First-principles data

| Compound | Space group | Case | measured | Functional | Computed smallest direct gap [eV] |
|---|---|---|---|---|---|
| HfO2 | P42/nmc | +3% uniaxial strain along [100], other dimensions held | unstrained HfO2 (phase not stated): smallest direct gap 5.9 eV | PBE | 4.574 |
| ordered Ta0.5Nb0.5SbO5 | Pm, no. 6 | - | - | HSE06@PBE | 3.347 |
| HfSSe | C2/m, no. 12 | [010]–[100] shear strain: +2.4% | - | HSE06@PBE | 1.187 |
| cristobalite SiO2 | P4_12_12, no. 92 | - | SiO2 (P42/mnm): optical gap 8.75 eV (single crystal, 290 K, optical absorption threshold) | HSE06 | 7.633 |
| AgYS2 | R-3m, no. 166 | same cell size and shape as NaYS2 | - | PBEsol | 2.271 |
| ordered In0.75Ga0.25Se0.5S0.5 | P3m1, no. 156 | under biaxial strain of +1.5% in the (0001) plane | - | HSE06@PBE | 0.581 |
| YNbO4 | Cmmm, no. 65 | - | YNbO4 (C2/c): band gap 4.1 eV (powder, absorption edge and luminescence excitation) | PBE | 2.499 |
| Rb2TlScCl6 | Fm-3m, no. 225 | - | - | PBEsol | 3.128 |
| InAlO3 | Imma, no. 74 | - | - | vdW-DF | 1.617 |
| Ga3P2N | Cmc21 | +2.4% uniaxial strain along [001] | - | HSE06@PBE | 2.394 |
| Cs2AgGaCl6 | P-3m1 | - | - | HSE06@PBE | 3.836 |
| ordered In0.5Ga0.5P | P3m1, no. 156 | - | In0.5Ga0.5P (alloy, F-43m): band gap 1.98 eV | HSE06@PBE | 1.429 |
| zinc-blende CdTe | F-43m, no. 216 | -0.5% axial strain in the [001] direction | unstrained CdTe (sphalerite, F-43m): band gap 1.5 eV (at Γ) | GW (G0W0@PBE) | 1.257 |
| ZrTi3O8 | C222 | +2.4% biaxial strain in the (010) plane, other dimensions held | - | GFN1-xTB (tight binding) | 1.731 |
| ScGaSi2O7 | C2 | - | - | GW (G0W0@PBE) | 6.373 |
| ordered Hf0.5Zr0.5O2 | Pc, no. 7 | (100) in-plane biaxial strain of +2%, no out-of-plane cell relaxation | - | HSE06@PBE | 5.810 |